Simulation summary

K1 Na1 O3 Si1 (space group C2/m) | r²SCAN | magnetization M 0.00 μB/atom
Ag1 Na1 S1 (space group Fddd) | r²SCAN+rVV10 | shear modulus G 9 GPa | tensile modulus 24 GPa
B3 Ba1 Cl1 O5 (space group P-42₁m) | HSE06 | calculated minimum direct band gap 5.59 eV
C1 Li2 O3 (space group C222₁) | HSE06 | calculated E_gap 7.46 eV; vs lab value: C1 Li2 O3 (C2/c): optical gap 7.5 eV (roughly, between 7.1 and 7.6 eV by the onset's assumed shape, at 295 K, by reflection electron energy loss spectroscopy)
Y4Ge2BrCl3 (space group R3m) | HSEsol | calculated minimum direct band gap 0.93 eV | calculated density 4.10 g/cm3 | energy relative to the most stable decomposition products 1 meV atom⁻¹
Co2 Cs3 O5 (space group Pm), transition: Curie | r²SCAN+U linear response | mean-field TC from linear-response exchange parameters 933 K | Curie-Weiss temperature from linear response -922 K | spin-wave bandwidth (linear response) 136 meV
chalcopyrite LiInTe₂ | GGA-PBE | calculated density 4.59 g/cm3 | energy relative to the most stable decomposition products -47 meV atom⁻¹ | atomisation energy per atom 2.82 eV per atom; vs lab value: density 4.87 g/cm³ (tetragonal)
Lu2 Pb1 Se4 (space group I-4m2) | HSE06 | calculated E_gap 1.84 eV
TlCd2AuTe3 (space group P63/mmc) | r²SCAN+rVV10 | calculated density 7.43 g/cm3 | energy relative to the most stable decomposition products 89 meV atom⁻¹ | atomisation energy per atom 2.63 eV per atom | DOS(EF) 0.08 per eV per atom
Bi1 Po1 S2 Sb1 (space group P2₁/c) | HSE06 | calculated minimum direct band gap 1.50 eV
rhombohedral BiAlO₃ (space group R3c) | r²SCAN+rVV10 | calculated density 8.58 g/cm3 | energy relative to the most stable decomposition products 30 meV atom⁻¹ | atomisation energy per atom 5.31 eV per atom; vs lab value: density 8.201 g/cm³ (perovskite, from unit-cell volume)
As1 Ge1 P1 Sn1 (space group P4/nmm) | the learned potential PET-MAD, at its own relaxed structure and not DFT's | MLIP-relaxed volume 21.15 Å³ per atom | MLIP formation energy (MLIP-relaxed structures) 0.084 eV per atom | ΔE_MLIP vs. competing phases (all phases MLIP-relaxed) 127 meV atom⁻¹
U8P3S4 (space group R-3m) | r²SCAN (remark: the magnetic order is undecided) | maximum local moment m_max 2.40 μ_B | saturation magnetization 0.76 T | absolute DOS spin polarization at EF 15 % | energy gain of the FM state over the most stable alternative spin configuration 2 meV per magnetic atom
Na1 Te6 Th2 (space group Immm) | r²SCAN+rVV10 | average volume per atom 33.8 Å³ per atom
K1 S2 V1 (space group R-3m) | r²SCAN | calculated E_gap 0.25 eV
Au1 F5 Li2 (space group C2/m) | r²SCAN | calculated density 4.39 g/cm3 | atomisation energy per atom 3.52 eV per atom